* rhombohedral lutetium gallium oxide (LuGaO3) in R3c: PBEsol mean electronic relative permittivity 4.331
* tetragonal SrZrO3 in I4/mcm: PBEsol+U mean electronic relative permittivity 4.672, long-wavelength refractive index (mean over directions) 2.162, birefringence (extraordinary less ordinary index) 0.031
* rock-salt CsH: PBEsol mean electronic relative permittivity 3.294
* cubic ordered AlSb0.25As0.75 in P-43m: PBEsol (remark: doubtful) mean electronic relative permittivity 10.68
* rhombohedral CsRbPtCl3Br3 in R3m: AM05 mean electronic relative permittivity 3.255
* orthorhombic Mg3ZnSO3 in Amm2: PBEsol (remark: doubtful) mean electronic relative permittivity 4.582, long-wavelength refractive index (mean over directions) 2.141
* calcite (CaCO3): PBEsol mean electronic relative permittivity 2.794, long-wavelength refractive index (mean over directions) 1.671, birefringence (extraordinary less ordinary index) -0.192; vs expt.: electronic permittivity 2.17 (along c, infrared reflectance), refractive index 1.6 (calcite, at 589 nm, single value), size of the birefringence 0.172 (chalk pigment)
* monoclinic calcium beryllium arsenide (CaBe2As2) in C2/m: PBE (remark: doubtful) mean electronic relative permittivity 10.36, long-wavelength refractive index (mean over directions) 3.219
* monoclinic SrPbS2O6 in Pm: PBE mean electronic relative permittivity 3.696, long-wavelength refractive index (mean over directions) 1.923
* tetragonal Ba4F4BrClI2 in I4mm: r2SCAN mean electronic relative permittivity 3.137, long-wavelength refractive index (mean over directions) 1.771, birefringence (extraordinary less ordinary index) -0.037
* hexagonal AgIO3 in P63: PBE mean electronic relative permittivity 4.420, long-wavelength refractive index (mean over directions) 2.102, birefringence (extraordinary less ordinary index) -0.251
* Na3LiO2 in Pn-3m: PBEsol mean electronic relative permittivity 3.152, long-wavelength refractive index (mean over directions) 1.775, birefringence (extraordinary less ordinary index) 0.000
* rhombohedral LiSbSn2O6 in R3: PBE mean electronic relative permittivity 5.391, long-wavelength refractive index (mean over directions) 2.322
* monoclinic CsRbTeSe4 in Cm: PBEsol (remark: doubtful) mean electronic relative permittivity 8.450, long-wavelength refractive index (mean over directions) 2.907
* rock-salt KBr in Fm-3m: LDA mean electronic relative permittivity 2.659, long-wavelength refractive index (mean over directions) 1.631, birefringence (extraordinary less ordinary index) 0.000; vs expt.: electronic permittivity 2.33 (rock-salt, square of optical refractive index), refractive index 1.559 (NaCl type, at 589 nm, 291 K)
* monoclinic Al4As2PSb in Pm: PBE (remark: doubtful) mean electronic relative permittivity 10.05
* Be4Te3Se in P-43m: PBE+D3(BJ) mean electronic relative permittivity 7.235, long-wavelength refractive index (mean over directions) 2.690, birefringence (extraordinary less ordinary index) 0.000
* Sr2ZnTeO6 in Fm-3m: PBEsol+U mean electronic relative permittivity 4.229, long-wavelength refractive index (mean over directions) 2.057, birefringence (extraordinary less ordinary index) 0.000
* rhombohedral CdZnGe2O6 in R3: PBE mean electronic relative permittivity 4.663, long-wavelength refractive index (mean over directions) 2.159
* cubic perovskite SrHfO3: PBE mean electronic relative permittivity 4.360, long-wavelength refractive index (mean over directions) 2.088, birefringence (extraordinary less ordinary index) 0.000
* CsK3F4 in Pm-3m: PBEsol mean electronic relative permittivity 2.134, long-wavelength refractive index (mean over directions) 1.461, birefringence (extraordinary less ordinary index) 0.000
* rhombohedral sodium lithium niobium oxide (NaLiNb2O6) in R3: PBEsol mean electronic relative permittivity 4.242, long-wavelength refractive index (mean over directions) 2.060, birefringence (extraordinary less ordinary index) -0.423
* trigonal InBN2 in P3m1: PBEsol (remark: doubtful) mean electronic relative permittivity 8.118, long-wavelength refractive index (mean over directions) 2.849
* tetragonal lead magnesium molybdenum oxide (Pb2MgMoO6) in I4/m: PBEsol mean electronic relative permittivity 7.372, long-wavelength refractive index (mean over directions) 2.715